{"formula": "ZnSiPAs", "sg": "Cc", "xc": "DD-r2SCANH", "calculated band gap [eV]": 1.90}
{"formula": "chalcopyrite ZnGeP2", "sg": "I-42d", "xc": "HSE06", "calculated band gap [eV]": 1.91, "measured": "band gap 2.05 eV (experimental pseudodirect gap quoted from Landolt-Börnstein)"}
{"formula": "Na3In2GaO6", "sg": "P-31m", "case": "+1% uniaxial strain along [0001]", "xc": "DD-PBE0", "calculated band gap [eV]": 4.79}
{"formula": "AgAlSnTe4", "sg": "I-4", "xc": "PBEsol", "calculated band gap [eV]": 0.34}
{"formula": "Na2Ag2Br3I", "sg": "P4/mmm", "xc": "HSE06", "calculated band gap [eV]": 1.90}
{"formula": "Zr4BiAs3Se4", "sg": "Cm", "xc": "OFR2", "calculated band gap [eV]": 0.00}
{"formula": "CsBaP", "sg": "P4/nmm", "xc": "PBEsol", "calculated band gap [eV]": 0.87}
{"formula": "Si5C3", "sg": "I-42m", "xc": "LDA", "calculated band gap [eV]": 0.25}
{"formula": "ordered Hf0.75Ti0.25O2", "sg": "C2/m", "xc": "evGW@r2SCAN", "calculated band gap [eV]": 5.32}
{"formula": "Cd4Zn2SeS3Te2", "sg": "C2", "xc": "LAK", "calculated band gap [eV]": 1.28}
{"formula": "K2Al2Se3Te", "sg": "C2", "xc": "DD-r2SCANH", "calculated band gap [eV]": 4.37}
{"formula": "scandium sesquisulfide", "sg": "R-3", "xc": "r2SCAN", "calculated band gap [eV]": 1.79, "measured": "Sc2S3 (Fddd): band gap 2.8 eV"}
{"formula": "TaNbBi2", "sg": "Pmm2", "case": "+1% biaxial strain in the (010) plane", "xc": "r2SCAN", "calculated band gap [eV]": 0.00}
{"formula": "ordered Si1.5Ge0.5C3", "sg": "Cm", "case": "biaxially strained by -1.5% in the (100) plane", "xc": "HSE06", "calculated band gap [eV]": 1.47}
{"formula": "ordered MgSn2TeS0.5Se1.5", "sg": "Cm", "xc": "HSE06", "remark": "doubtful: the k-points may have missed a band edge, or a crossing of bands", "calculated band gap [eV]": 0.22}
{"formula": "MgAg2SiSSe3", "sg": "Cm", "xc": "HSE06", "calculated band gap [eV]": 1.89}